formula, space group, method, result, expt.
Ba2O(CN2), "R-3m, no. 166", HSE06+D3, computed minimum vertical gap between the valence and conduction bands 3.77 eV; ρ 4.64 g/cm³; E_compound − E_competing phases 37 meV per atom, -
kotulskite (PdTe), P63/mmc, rev-vdW-DF2, volume 21.7 Å^3/atom, volume = 21.17 Å³/atom (diffraction)
LiMnSe2, P4/mmm, DFT-r2SCAN, magnetic moment 1.00 μB/atom, -
MgCuGa, Pnma, r2SCAN+rVV10, ΔEf -0.18 eV atom⁻¹, -